Simulation summary

We ran r²SCAN on the Zr4NiZn(100) surface [I422, no. 97] (no spin) and found that its WF is 3.11 eV.
We ran r²SCAN on DyPd4As3 [P4/mmm] (remark: 4f moments left out) and found that its magnetization M is 0.00 Bohr magnetons per atom.
We ran HSE06 on Ba2(C3O3N3)(OCN) [P-1, no. 2] and found that its theoretical Eg^dir is 6.10 eV, its calculated density is 3.53 g/cm^3 and its signed distance to the hull of all other phases (positive above) is 32 meV/atom.
We ran the study of doping limits (r2SCAN, against HSE06's band edges) on CuPt-type InGaP2 and found that its n-type doping limit (E_CBM − EF) is -0.53 eV and its EF − EV at the p-type doping limit is -0.48 eV.
We ran r²SCAN on CaMoO3 [Pnma, no. 62] and found that its volume per atom is 11.8 Å³/atom. In the lab, it shows a volume of 11.84 Å³/atom (diffraction).
We ran RPA, on RPBE's structures on the PtGe2(101) surface [Pnnm, no. 58] and found that its RPA adsorption energy of CO is -0.60 eV.
We ran HSE06 on clinoenstatite (MgSiO3) [P21/c] and found that its theoretical Eg^dir is 6.73 eV. In experiments on MgSiO3 (enstatite, Pbca), the band gap is 8.8 eV (300 K, normal-incidence specular reflectance).
When AlAsO4 [I-4, no. 82] is calculated with r²SCAN, the magnetization M is 0.00 Bohr magnetons per atom.